DFT results

formula, symmetry, theory, result, experiment
silver aluminium telluride, #122, HSEsol, calculated least direct gap 2.09 eV; density 5.43 g/cm³; energy above competing phases -61 meV/atom, "band gap = 2.27 eV (chalcopyrite, 300 K)"
Ba5Ga4Se10, #67, HSE, calculated least direct gap 1.54 eV; calculated band gap with spin-orbit coupling 1.48 eV, -
Bi2GeTe4, #166, HSE, calculated least direct gap 1.03 eV; calculated band gap with spin-orbit coupling 0.00 eV, "band gap = 0.18 eV, band gap = 0.2 eV (0 K)"
InGaS3, #169, HSE, calculated least direct gap 3.21 eV, band gap = 2.73 eV (imaging spectroscopic ellipsometry)
CsGaS2-mC16, -, HSE, calculated least direct gap 4.44 eV, -
Pt2Sc2O7, #227, B3LYP, calculated least direct gap 4.24 eV; calculated band gap with spin-orbit coupling 3.68 eV; density 8.04 g/cm³; energy above competing phases -47 meV/atom, -
CaBi2Se4, #166, HSE, calculated least direct gap 1.81 eV; density 6.04 g/cm³; energy above competing phases 16 meV/atom, -
YIG garnet, -, HSE, calculated least direct gap 3.33 eV, band gap = 3.0 eV
LiAlSi, F-43m, HSE, calculated least direct gap 2.29 eV, -
alpha-sodium metaaluminate, -, HSE, calculated least direct gap 6.86 eV, -
Ba3Bi2RuO9, #2, HSE, calculated least direct gap 1.33 eV; calculated band gap with spin-orbit coupling 1.18 eV, -
CuC3N7H4, #2, HSE, calculated least direct gap 2.62 eV, -
Bi3ScO6, #148, HSE, calculated least direct gap 3.07 eV, -
GeSiTe3, #14, HSE, calculated least direct gap 1.65 eV, -
Ca2GaSbO6, #148, HSE, calculated least direct gap 4.32 eV; calculated band gap with spin-orbit coupling 4.16 eV, -
YInTe3, #36, HSE, calculated least direct gap 1.39 eV; calculated band gap with spin-orbit coupling 1.09 eV, -
Gd2GeB2O8, P21/c, HSE, calculated least direct gap 5.96 eV; calculated band gap with spin-orbit coupling 5.70 eV, -
zinc oxysulfate, #11, HSE, calculated least direct gap 5.62 eV, -
β-aluminium telluride, -, HSE, calculated least direct gap 2.54 eV; calculated band gap with spin-orbit coupling 2.29 eV, "Al2Te3 (hexagonal, P63mc): band gap = 2.2 eV; Al2Te3 (phase not stated): band gap = 2.5 eV"
CdSiSb2, I-42d, HSEsol, calculated least direct gap 1.02 eV; density 5.44 g/cm³; energy above competing phases 61 meV/atom, -
ZrVO4, #13, r2SCANh, calculated least direct gap 2.22 eV; density 5.53 g/cm³; energy above competing phases 1 meV/atom, -
Mg3WN4, Pmn21, HSE, calculated least direct gap 4.98 eV, -
Li4OCl2, #139, r²SCAN, calculated least direct gap 6.34 eV, -
chalcopyrite NaPN2, I-42d, HSE, calculated least direct gap 6.32 eV, -